Cs3Cl2Br (P-3m1) by TPSS (remark: doubtful) → hole eff. mass (directional harmonic avg.) 3.462 m0
NaCu2VS4 (P-42m) by DFT-LDA (remark: doubtful) → hole eff. mass (directional harmonic avg.) 0.805 m0
GaAl4BP6 (Cm) by r²SCAN → hole eff. mass (directional harmonic avg.) 0.393 m0
MgGeO3 (P2_1/m), uniaxial strain ∥ [010]: +1.5% by rev-vdW-DF2 → hole eff. mass (directional harmonic avg.) 3.705 m0, E(ε) − E(0) 2.094 meV atom⁻¹, uniaxial stress (+ tensile, − compressive) 3.918 GPa
α-quartz GeO2, uniaxial strain ∥ [0001]: -2% by HSE (remark: doubtful) → hole eff. mass (directional harmonic avg.) 3.367 m0
YSc2In2N5 (R3m) by r²SCAN → hole eff. mass (directional harmonic avg.) 0.432 m0
K2SrCd2Te4 (C2/m) by GGA-PBEsol (remark: doubtful) → hole eff. mass (directional harmonic avg.) 0.621 m0
Sr4Li3AgTe4F4 (I-42m), -3% uniaxial strain along [110] by TASK (remark: doubtful) → hole eff. mass (directional harmonic avg.) 0.630 m0
N (P-1), uniaxial strain ∥ [010]: +1.5% by DFT-LDA → hole eff. mass (directional harmonic avg.) 4.920 m0
Ca2CdO3 (P-3m1) by DFT-LDA → hole eff. mass (directional harmonic avg.) 0.793 m0
beta-SnSe, +3% (001) biaxial strain by r²SCAN+rVV10 (remark: doubtful: the gap is so narrow that the bands may be inverted) → hole eff. mass (directional harmonic avg.) 0.113 m0 [observed: unstrained SnSe (orthorhombic Pnma (layered, black-phosphorus-like)): hole mass 0.2 m_e (Shubnikov-de Haas oscillations)]
C3H9In (P4_2/n), at a pressure of 1.5 GPa by HSE06+D3(BJ) (remark: doubtful) → hole eff. mass (directional harmonic avg.) 4.532 m0
YLuMg2P2O2 (P2/m) by GGA-PBEsol → hole eff. mass (directional harmonic avg.) 0.594 m0, median energy of optical transitions 4.960 eV
C7H4Cl2O (P2_1) by rVV10 (remark: doubtful) → hole eff. mass (directional harmonic avg.) 2.470 m0
SnS2 (R-3m), at 2 GPa by rev-vdW-DF2 → hole eff. mass (directional harmonic avg.) 0.642 m0
C4H10S (P1) by DFT-LDA → hole eff. mass (directional harmonic avg.) 3.591 m0